{"formula": "CaMg3S4", "sg": "Pm-3m", "xc": "DFT-PBEsol", "volume [Å³/atom]": 19}
{"formula": "2H delafossite silver aluminate", "case": "under 8 GPa", "experiment": "AgAlO2 (P63/mmc) at ambient pressure: volume 11.09 Å³/atom (diffraction)", "xc": "PET-OMat-S (machine-learned potential)", "volume [Å³/atom]": 11}
{"formula": "tetragonal ordered Sc0.5In0.5N", "sg": "P-4m2", "case": "(001) biaxial strain, ε = -1%", "xc": "rSCAN", "volume [Å³/atom]": 15}
{"formula": "trigonal Rb2PtSi2", "sg": "P-3m1", "xc": "AM05", "volume [Å³/atom]": 41}
{"formula": "tetragonal Sc2BSi2", "sg": "I4/mmm", "xc": "DFT-PBEsol", "volume [Å³/atom]": 17}
{"formula": "NaCl-type barium sulfide", "case": "(001) biaxial strain, ε = +1%", "experiment": "unstrained BaS (Fm-3m): volume 32.58 Å³/atom (diffraction)", "xc": "PET-OMAD-S (machine-learned potential)", "volume [Å³/atom]": 32}
{"formula": "L12 YIn3", "experiment": "volume 24.33 Å³/atom (diffraction)", "xc": "PET-MAD-S 1.6 (machine-learned potential)", "volume [Å³/atom]": 25}
{"formula": "zinc selenide (ZnSe)", "case": "(001) biaxial strain, ε = -1%", "experiment": "unstrained ZnSe (F-43m): volume 22.76 Å³/atom (diffraction)", "xc": "MACE-MPA-0 (machine-learned potential)", "volume [Å³/atom]": 24}
{"formula": "tetragonal tin dioxide (SnO2)", "sg": "I-42d", "experiment": "SnO2 (P42/mnm): volume 11.91 Å³/atom (diffraction)", "xc": "DFT-PBEsol", "volume [Å³/atom]": 22}
{"formula": "cubic potassium bismuthide", "experiment": "K3Bi (P63/mmc): volume 45.17 Å³/atom (diffraction)", "xc": "DFT-r2SCAN", "volume [Å³/atom]": 40}
{"formula": "Au", "sg": "Fm-3m", "experiment": "volume 16.88 Å³/atom (293 K, diffraction)", "xc": "DFT-PBE", "volume [Å³/atom]": 18}
{"formula": "hexagonal NbVN2", "sg": "P-6m2", "xc": "DFT-PBEsol", "volume [Å³/atom]": 10}
{"formula": "α-beryllium sulfate", "case": "(001) biaxial strain, ε = +1.2%", "experiment": "unstrained BeSO4 (I-4): volume 11.59 Å³/atom (diffraction)", "xc": "DFT-PBEsol", "volume [Å³/atom]": 12}
{"formula": "zinc-blende AlAs", "sg": "F-43m", "case": "-1.6% biaxial strain in the (110) plane", "experiment": "unstrained AlAs (F-43m): volume 22.67 Å³/atom (diffraction)", "xc": "DFT-r2SCAN", "volume [Å³/atom]": 22}
{"formula": "rhombohedral Ni3O2", "sg": "R-3m", "xc": "DFT-PBEsol", "volume [Å³/atom]": 11}
{"formula": "B1 zirconium nitride", "experiment": "volume 11.99 Å³/atom (diffraction)", "xc": "DFT (LDA)", "volume [Å³/atom]": 12}